First-principles data

compound & symmetry & case & functional & ΔH$_{f}$ [eV/atom] & lab value \\
\hline
AgAuO$_{2}$ & No. 14 & - & r²SCANh & -0.2 & - \\
GaMoO3 & R-3 & - & HSE06 & -1.8 & - \\
NbSiBr8 & C2/m & no spin & r²SCAN+D4 & -0.9 & - \\
barium fluoride & No. 186 & - & PBE & -3.8 & BaF2 (Fm-3m): formation enthalpy = -286.9 kcal/mol, or -4.147 eV/atom (single crystal, 298 K) \\
CsTlHgSe2 & Pmc21 & - & r²SCAN+rVV10 & -0.7 & - \\
RhMoCl$_{6}$ & No. 13 & - & r²SCAN+rVV10 & -1.1 & - \\
Li$_{2}$FeCrO$_{4}$ & No. 74 & - & PBE & -1.8 & - \\
LiNiO2 & I41/a & - & r²SCAN+U & -1.5 & LiNiO2 (R-3m): formation enthalpy = -593.2 kJ/mol (powder, 298 K, high-temperature oxide melt drop solution calorimetry) \\
SnClF & Pnma & - & r²SCAN & -1.8 & - \\
RuLi$_{2}$SbO$_{6}$ & No. 148 & - & r²SCAN & -1.6 & - \\
NaCrSe$_{2}$ & No. 227 & - & PBE & -0.8 & - \\
TlCdBr3 & Pnma & - & PBE & -0.9 & - \\
Li$_{3}$ZnGaGe$_{4}$ & No. 186 & - & PBE & -0.2 & - \\
TiCl3 & C2/m & - & r²SCAN+U+rVV10 & -1.9 & TiCl3 (phase not stated): formation enthalpy = -172.3 kcal/mol (298 K, reduction equilibria) \\
Na$_{3}$Ag$_{2}$Cu(CN)$_{6}$ & No. 12 & - & r²SCAN & 0.0 & - \\
La$_{2}$YbO$_{4}$I & No. 123 & - & r²SCAN & -3.3 & - \\